Compound & Space group & lab value & Theory & Volume [A^3/atom] \\
\hline
Ga$_{4}$AuPd$_{3}$Y$_{2}$ & P$\bar{4}$m2 & - & r²SCAN & 18.6 \\
La2Cu15Al2 & R-3m & - & r²SCAN & 14.3 \\
FrCu3TiS4 & P21/m & - & r²SCAN & 23.0 \\
ScAg6Si2 & P4/mmm & - & r²SCAN & 17.4 \\
ZrSrBaS$_{4}$ & I4mm & - & r²SCAN+rVV10 & 26.9 \\
Sr3Pd2P4 & C2/m & - & r²SCAN & 21.6 \\
K6SrO4 & P63mc & - & r²SCAN & 20.9 \\
C$_{30}$H$_{20}$Co$_{2}$N$_{6}$O$_{8}$ & P$\bar{1}$ & - & r²SCAN+rVV10 & 9.7 \\
C$_{5}$H$_{16}$Cl$_{2}$MgO$_{9}$P$_{2}$ & P$\bar{1}$ & volume 10.32 Å³/atom (120 K, diffraction) & r²SCAN+rVV10 & 9.9 \\
Zn$_{3}$Au$_{7}$ & C2/m & - & r²SCAN & 16.5 \\
MgSi & P2$_{1}$/m & - & r²SCAN & 19.1 \\
FeLiRbBr$_{4}$ & I$\bar{4}$ & - & r²SCAN+U+rVV10 & 34.2 \\
Cu$_{3}$AgF$_{6}$ & C2/m & - & r²SCAN+U & 12.4 \\
TiFeNi14 & P4/mmm & - & r²SCAN & 10.8 \\
Pu$_{3}$Sc$_{3}$LiS$_{8}$ & R$\bar{3}$m & - & r²SCAN & 20.9 \\
Mo$_{2}$BiS$_{2}$ & P2$_{1}$/m & - & r²SCAN & 20.2 \\